AM05 run on tetragonal Ti4CrMoNi2 [P4/mmm] finished: D(E) averaged from about 0.2 eV below to about 0.2 eV above E_F = 0.958 states/eV per atom
DFT-PBEsol run on hexagonal LaCuPb [P6_3mc], on the lattice of DyCuPb finished: D(E) averaged from about 0.2 eV below to about 0.2 eV above E_F = 0.175 states/eV per atom
DFT-PBEsol run on cubic Fe3Si [Fm-3m] finished: D(E) averaged from about 0.2 eV below to about 0.2 eV above E_F = 0.874 states/eV per atom, average Fermi velocity = 2.161 10⁵ m/s, near-E_F spin polarization = 7.19 %, Voigt–Reuss–Hill shear modulus = 110.6 GPa, Young's modulus (Voigt–Reuss–Hill average) = 285.7 GPa, elastic modulus C11 = 312.7 GPa; vs measured: shear modulus = 88 GPa (experimental value quoted from Rausch and Kayser), Young's modulus = 200 GPa (polycrystal, 293 K, flexural resonance), C11 = 234.09 GPa (DO3)
DFT (r2SCAN) run on tetragonal Y4Zn4AlPb [P4/m], -1.6% biaxial strain in the (100) plane finished: D(E) averaged from about 0.2 eV below to about 0.2 eV above E_F = 0.547 states/eV per atom, E_strained − E_unstrained = 5.429 meV per atom, average in-plane stress (tensile positive) = -2.448 GPa
MS-PBEl run on tetragonal WGe2 [I4/mmm], -1.2% biaxial strain in the (110) plane finished: D(E) averaged from about 0.2 eV below to about 0.2 eV above E_F = 0.233 states/eV per atom, average Fermi velocity = 4.578 10⁵ m/s
vdW-DF2 run on hexagonal Hf6CoGa2 [P-62m], at 8 GPa finished: D(E) averaged from about 0.2 eV below to about 0.2 eV above E_F = 1.070 states/eV per atom
revTPSS run on cubic TiCoCuIr [F-43m] finished: D(E) averaged from about 0.2 eV below to about 0.2 eV above E_F = 1.409 states/eV per atom, average Fermi velocity = 1.872 10⁵ m/s, near-E_F spin polarization = -12.52 %, maximum spin magnetic moment on a single atom = 1.510 μB
TASK run on orthorhombic Co3Pd [Pmmn] finished: D(E) averaged from about 0.2 eV below to about 0.2 eV above E_F = 0.523 states/eV per atom, near-E_F spin polarization = -63.40 %, maximum spin magnetic moment on a single atom = 1.987 μB
DFT-PBEsol run on tetragonal WZnAl2 [I4/mmm] finished: D(E) averaged from about 0.2 eV below to about 0.2 eV above E_F = 0.084 states/eV per atom
hybrid DFT (HSE06) run on tetragonal UPTe [I4/mmm] finished: D(E) averaged from about 0.2 eV below to about 0.2 eV above E_F = 0.212 states/eV per atom, near-E_F spin polarization = 5.02 %, maximum spin magnetic moment on a single atom = 1.949 μB; vs measured: ordered moment = 1.4 μB (UGeTe type, for U)
DFT-PBEsol run on orthorhombic Re3Ru [Imm2], -1.2% uniaxial strain along [001] finished: D(E) averaged from about 0.2 eV below to about 0.2 eV above E_F = 0.715 states/eV per atom, average Fermi velocity = 5.054 10⁵ m/s, E_strained − E_unstrained = 3.526 meV per atom, σ (uniaxial, tension positive) = -6.517 GPa
DFT-PBEsol run on tetragonal In2VCl5Br [I4mm] finished: D(E) averaged from about 0.2 eV below to about 0.2 eV above E_F = 0.572 states/eV per atom, near-E_F spin polarization = 99.50 %, maximum spin magnetic moment on a single atom = 1.152 μB
WC run on cubic WGaF6 [F-43m] finished: D(E) averaged from about 0.2 eV below to about 0.2 eV above E_F = 1.795 states/eV per atom
DFT (LDA) run on IrCoCu2Al6 [P3m1], +6.75% shear strain between [0001] and [1-100] finished: D(E) averaged from about 0.2 eV below to about 0.2 eV above E_F = 0.261 states/eV per atom
DFT-PBEsol run on tetragonal LiCu8 [I4/mmm] finished: D(E) averaged from about 0.2 eV below to about 0.2 eV above E_F = 0.306 states/eV per atom, Voigt–Reuss–Hill shear modulus = 53.12 GPa, Young's modulus (Voigt–Reuss–Hill average) = 141.4 GPa, elastic modulus C11 = 239.4 GPa, elastic modulus C12 = 62.77 GPa, elastic modulus C13 = 118.2 GPa
HSE12s run on tetragonal Co3Cu5 [P4/mmm] finished: D(E) averaged from about 0.2 eV below to about 0.2 eV above E_F = 0.331 states/eV per atom, near-E_F spin polarization = -35.85 %, maximum spin magnetic moment on a single atom = 2.413 μB
r²SCAN+rVV10 run on C54 TiGe2 [Fddd], +2% uniaxial strain along [100] finished: D(E) averaged from about 0.2 eV below to about 0.2 eV above E_F = 0.326 states/eV per atom, E_strained − E_unstrained = 4.120 meV per atom, σ (uniaxial, tension positive) = 4.228 GPa
hybrid DFT (HSE06) run on monoclinic Ti2WAl2 [C2/m], -2.4% biaxial strain in the (001) plane finished: D(E) averaged from about 0.2 eV below to about 0.2 eV above E_F = 0.456 states/eV per atom, E_strained − E_unstrained = 17.55 meV per atom, average in-plane stress (tensile positive) = -7.183 GPa
LDA+SOC run on trigonal Sr6IrO [P-31m], -0.8% uniaxial strain along [0001] finished: D(E) averaged from about 0.2 eV below to about 0.2 eV above E_F = 0.651 states/eV per atom, E_strained − E_unstrained = 0.428 meV per atom, σ (uniaxial, tension positive) = -0.483 GPa
DFT (r2SCAN) run on tetragonal Ba2IrO4 [I4/mmm], -2% biaxial strain in the (001) plane finished: D(E) averaged from about 0.2 eV below to about 0.2 eV above E_F = 0.480 states/eV per atom, E_strained − E_unstrained = 13.71 meV per atom, average in-plane stress (tensile positive) = -7.208 GPa
r²SCAN+SOC run on orthorhombic Sc4SnSe3 [Cmmm], -0.75% biaxial strain in the (010) plane finished: D(E) averaged from about 0.2 eV below to about 0.2 eV above E_F = 0.445 states/eV per atom
DFT (r2SCAN) run on monoclinic La2Mn2Al2C [C2/m] finished: D(E) averaged from about 0.2 eV below to about 0.2 eV above E_F = 0.611 states/eV per atom, near-E_F spin polarization = 29.62 %, maximum spin magnetic moment on a single atom = 3.467 μB
hybrid DFT (HSE06) run on SrIn [P63/mmc] (remark: doubtful) finished: D(E) averaged from about 0.2 eV below to about 0.2 eV above E_F = 0.437 states/eV per atom
DFT-PBEsol run on tetragonal NaBaCdBi [P4/nmm] finished: D(E) averaged from about 0.2 eV below to about 0.2 eV above E_F = 0.343 states/eV per atom
SOGGA run on hexagonal Zr4NiGaN2 [P-6m2], +0.75% biaxial strain in the (0001) plane finished: D(E) averaged from about 0.2 eV below to about 0.2 eV above E_F = 0.682 states/eV per atom, E_strained − E_unstrained = 1.580 meV per atom, average in-plane stress (tensile positive) = 2.016 GPa
SCAN run on face-centered cubic Ir, +1.5% shear strain between [110] and [001] finished: D(E) averaged from about 0.2 eV below to about 0.2 eV above E_F = 0.770 states/eV per atom, average Fermi velocity = 8.978 10⁵ m/s, E_strained − E_unstrained = 3.037 meV per atom, stress in shear = 4.680 GPa
DFT (LDA) run on trigonal MoHf2Se3Te3 [P3m1] finished: D(E) averaged from about 0.2 eV below to about 0.2 eV above E_F = 0.297 states/eV per atom
DFT (r2SCAN) run on orthorhombic Ta2Ir5Co [Amm2], +1% biaxial strain in the (001) plane, other dimensions held finished: D(E) averaged from about 0.2 eV below to about 0.2 eV above E_F = 0.449 states/eV per atom, E_strained − E_unstrained = 6.991 meV per atom, average in-plane stress (tensile positive) = 7.653 GPa
MS-B86bl run on orthorhombic NiCuAl2 [Imm2], +1% biaxial strain in the (001) plane finished: D(E) averaged from about 0.2 eV below to about 0.2 eV above E_F = 0.389 states/eV per atom, average Fermi velocity = 6.575 10⁵ m/s
DFT-PBEsol run on L12 Cu3Al finished: D(E) averaged from about 0.2 eV below to about 0.2 eV above E_F = 0.296 states/eV per atom, average Fermi velocity = 10.61 10⁵ m/s, Voigt–Reuss–Hill shear modulus = 53.15 GPa, Young's modulus (Voigt–Reuss–Hill average) = 142.6 GPa, elastic modulus C11 = 178.5 GPa, elastic modulus C12 = 135.8 GPa; vs measured: Cu3Al (bcc, Im-3m): Young's modulus = 81.4 GPa (polycrystal, 873 K)
hybrid DFT (HSE06) run on hexagonal HfN [P6_3/mmc], -2.25% uniaxial strain along [0001], other dimensions held finished: D(E) averaged from about 0.2 eV below to about 0.2 eV above E_F = 0.186 states/eV per atom, E_strained − E_unstrained = 11.49 meV per atom, σ (uniaxial, tension positive) = -14.48 GPa
DFT-PBEsol run on tetragonal USbAs [P4/nmm] finished: D(E) averaged from about 0.2 eV below to about 0.2 eV above E_F = 2.292 states/eV per atom, near-E_F spin polarization = 79.01 %, maximum spin magnetic moment on a single atom = 1.354 μB